When orthorhombic Ag$_{2}$SO$_{4}$ ((100)-plane biaxial strain: -3%, cell clamped out of plane) is calculated with DFT (PBEsol), the mean electron effective mass is 0.48 electron masses. When RePt$_{9}$ in P-6m2 is calculated with PET-OMat-S (machine-learned potential), the lowest optical phonon at the zone centre (negative if imaginary) is 15.73 cm⁻¹. When In$_{2}$Ga$_{3}$N$_{5}$ in C2 is calculated with SevenNet-l3i5 (machine-learned potential), the elastic Debye temperature is 464.5 K. When Al2PAs in P3m1 (-4.5% biaxial strain in the (11-20) plane, other dimensions held) is calculated with GFN1-xTB (tight binding), the energy relative to the unstrained cell is 47.35 meV/atom and the mean in-plane stress, positive in tension is -7.968 GPa. We ran SCAN on SnSi$_{2}$C$_{3}$ in I-4m2 (biaxial ε$_{∥}$ = +1.2%, (001) plane) and found that its mean electron effective mass is 0.29 electron masses. As measured, HfSiO4 (amorphous) has a band gap of 6.0 eV. We ran GW (G₀W₀@PBE) on HfSiO$_{4}$ in I-4m2 and found that its calculated band gap is 6.23 eV. When Cd$_{4}$Pb$_{2}$SeS$_{5}$ in P3m1 is calculated with DFT (PBE), the calculated band gap is 1.00 eV. We ran hybrid DFT (HSE06) on Cr2TeO6 in P42/mnm (remark: not the ground state) and found that its net magnetic moment is 0.67 μB per atom. When Al$_{2}$Ga$_{2}$AsPSb$_{2}$ in Pm is calculated with DFT (PBE), the volume is 26.1 Å³ per atom. We ran PET-OMAD-S (machine-learned potential) on TaSbO$_{5}$ in I4mm and found that its lowest optical phonon at the zone centre (negative if imaginary) is -141.5 cm⁻¹. We ran DFT (PBE) on a 2D form of InGaSe$_{3}$ (remark: doubtful) and found that its ionization potential is 6.19 eV. As measured, MnTe (P63/mmc) has a = 4.143 Å (α, NiAs type, 293 K) and a density of 6 g/cm³ (hexagonal, 298 K). We ran DFT (PBEsol) on MnTe in P63/mmc and found that its lattice constant a is 3.988 Å, its density is 7.053 g/cm³, its mean distance to the nearest neighbour is 2.781 Å and its shortest distance from Mn to its first shell of neighbours is 2.781 Å. We ran DFT (r2SCAN) on Si$_{2}$GeN$_{4}$ in P2$_{1}$/m (shear strain of +3.6% between the [100] and [010] directions) and found that its calculated band gap is 4.19 eV. We ran DFT (PBEsol) on Hf$_{2}$GeSiO$_{8}$ in I-4 (under uniaxial strain of -3% in the [100] direction) and found that its lattice constant c is 10.53 Å, its density is 8.210 g/cm³, its mean distance to the nearest neighbour is 1.778 Å, its shortest distance from Hf to its first shell of neighbours is 2.077 Å, its longest distance from Hf to its first shell of neighbours is 2.326 Å and its mean transverse strain is 1.020 %. When Cu$_{3}$AsSe$_{4}$ in I-42m is calculated with DFT (LDA), the volume is 20.4 Å³ per atom. In the lab, AgZn (Pm-3m) shows a C44 of 54.8 GPa (ultrasonic pulse-echo data of Matsuo 1980). When beta′-AgZn in Pm-3m is calculated with DFT (PBEsol), the density of states within about 0.2 eV of the Fermi level is 0.242 states/eV per atom, the mean Fermi velocity is 14.11 10⁵ m/s, the elastic constant C12 is 112.8 GPa and the elastic constant C44 is 66.82 GPa. We ran DFT (PBE) on Sr$_{2}$HfSnO$_{6}$ in P4/mmm and found that its lattice constant a is 5.820 Å, its lattice constant c is 4.140 Å, its density is 6.731 g/cm³ and its mean distance to the nearest neighbour is 2.230 Å. When SnPbS$_{2}$ in Imma is calculated with DFT (PBE), the volume is 26.6 Å³ per atom. We ran revPBE on MnRuCo$_{2}$Pb$_{2}$ in P-3m1 and found that its net magnetic moment is 0.94 μB per atom. We ran PET-OMat-S (machine-learned potential) on SnWO$_{5}$ in Cc (under uniaxial strain of -1% in the [010] direction) and found that its energy relative to the unstrained cell is 0.368 meV/atom and its uniaxial stress, positive in tension is -0.976 GPa. When In$_{2}$PAs in F-43m is calculated with PET-OMAD-S (machine-learned potential), the formation energy is -0.19 eV per atom. When NaLiFe$_{2}$Sb$_{2}$ in P4mm (with the lattice vectors of NaLiFe$_{2}$As$_{2}$) is calculated with DFT (PBEsol) (remark: doubtful), the spin polarisation near the Fermi level is -43.77 %. When Li6O2ClBr in P4/mmm (-1% biaxial strain in the (001) plane) is calculated with DFT (LDA), the volume is 11.0 Å³ per atom. When PbTiO3 (P4mm) is measured, the volume is 12.68 Å³/atom (298 K, diffraction). We ran DFT (PBEsol) on cubic PbTiO$_{3}$ and found that its volume is 12.1 Å³ per atom. We ran DFT (PBE) on CdZnSc$_{4}$O$_{8}$ in F-43m and found that its hole mass (harmonic mean over directions) is 0.949 m_e. Experimentally, CsNC (Pm-3m) has a formation enthalpy of -27 kcal/mol (298 K). When CsNC in Amm2 is calculated with DFT (PBEsol), the formation energy is -0.22 eV per atom. We ran DFT (r2SCAN) on ZrTaCSi in R3m (P = 16 GPa) and found that its density of states within about 0.2 eV of the Fermi level is 0.602 states/eV per atom and its mean Fermi velocity is 4.295 10⁵ m/s. We ran MACE-MPA-0 (machine-learned potential) on Ni$_{5}$Ge$_{2}$Si$_{3}$ in C2/m and found that its shear modulus (Hill average) is 37.41 GPa and its Young's modulus (Hill average) is 102.7 GPa. In experiments on unstrained Te (P3221), the highest zone-centre phonon is 141 cm⁻¹ (Raman at room temperature). We ran PET-MAD-S 1.6 (machine-learned potential) on trigonal Te (biaxial ε$_{∥}$ = +1%, (0001) plane) (remark: without LO-TO splitting) and found that its highest zone-center phonon frequency is 139 cm⁻¹. When LaBi$_{2}$FeO$_{6}$ in R3 is calculated with DFT (LDA) (remark: doubtful), the mean electron effective mass is 3.38 electron masses. When a sheet of WTe2 (+3% uniaxial strain in its plane, at right angles to a shortest lattice vector, other dimensions held) is calculated with DFT (PBEsol), the mean distance to the nearest neighbour is 2.731 Å, the height between the outermost atoms is 4.117 Å, the shortest distance from W to its first shell of neighbours is 2.687 Å and the longest distance from W to its first shell of neighbours is 2.874 Å. Measurements on ZnS (F-43m) find a highest zone-centre phonon of 277 cm⁻¹ (Raman scattering at room temperature). When 4H-ZnS is calculated with DFT (LDA) (remark: without LO-TO splitting), the highest zone-center phonon frequency is 348 cm⁻¹.